Simulation summary

| crystal | space group | case | expt. | theory | remark | result |
|---|---|---|---|---|---|---|
| hexagonal In₃Hf₆N₄ | P6̄m2, #187 | - | - | r2SCAN | - | formation energy per atom -1.2 eV per atom |
| BiAsO4 | I41/a | - | volume 12.58 Å³/atom (diffraction) | HSE06 | - | volume 13 Å^3/atom |
| tetragonal MgTi₄N₅ | I4/m, #87 | - | - | r2SCAN | - | volumetric mass density 5.00 g cm⁻³; decomposition energy ΔEd (compound minus competing phases) -2 meV atom⁻¹; E_coh per atom 6.25 eV per atom; total DOS at the Fermi energy 0.26 per eV per atom |
| monoclinic La₆Nd₄Ir₂₃ | C2/m, #12 | slab: large | - | RPBE | +0.55 eV on another face | RPBE adsorption energy difference E_ads(N) − E_ads(O) -0.22 eV |